Calculated properties

Ba4MgIn in P4/mmm; DFT-r2SCAN; formation energy: -0.2 eV/atom
monoclinic Bi₂Sb₂Se₃Te₃ in P2/m, sheet, layer number N = 1; DFT (LDA) (remark: doubtful: it includes the strain energy of another functional's geometry); formation energy: -0.2 eV/atom
tetragonal PtTe in P4₂/mmc; OFR2 (remark: doubtful: it includes the strain energy of another functional's geometry); formation energy: -0.2 eV/atom
tetragonal SrAg₂GaSi in I4mm; DFT-PBEsol; formation energy: -0.3 eV/atom
trigonal Mn₉Si₂Ge in P-3m1; DFT-r2SCAN; formation energy: -0.1 eV/atom
tetragonal Sc₄HfN₄ in I4/m; PET-OMat-S (machine-learned potential); formation energy: -1.7 eV/atom
orthorhombic BaSrPdAg₃Ga₄ in I2₁2₁2₁; PET-MAD-S 1.6 (machine-learned potential); formation energy: -0.4 eV/atom
tetragonal CdO in I4/m; DFT (LDA) (remark: doubtful: it includes the strain energy of another functional's geometry); formation energy: -1.1 eV/atom [measured: CdO (Fm-3m): formation enthalpy = -258.4 kJ/mol, or -1.339 eV/atom (298 K, Kubaschewski thermochemical tables)]
Sc6As2PSb2Bi in C2/m; DFT-PBEsol; formation energy: -1.2 eV/atom
tetragonal LaAgOSe in P4/nmm; DFT-r2SCAN; formation energy: -2.2 eV/atom
orthorhombic C₂Sn₅Pb in Pmm2; DFT-r2SCAN; formation energy: 0.7 eV/atom
BaGe3 in I4/mmm; WC (remark: doubtful: it includes the strain energy of another functional's geometry); formation energy: -0.4 eV/atom
monoclinic LaZnAl in C2/m; DFT-PBEsol; formation energy: -0.4 eV/atom
monoclinic Ba₂AgCu in P2₁/m; r²SCAN+rVV10; formation energy: -0.1 eV/atom
orthorhombic SrCaSe₃S in Aem2; DFT-HSE06; formation energy: -1.4 eV/atom
triclinic Fe₂Pd₂NiPt₅ in P1; PET-OMat-S (machine-learned potential); formation energy: -0.2 eV/atom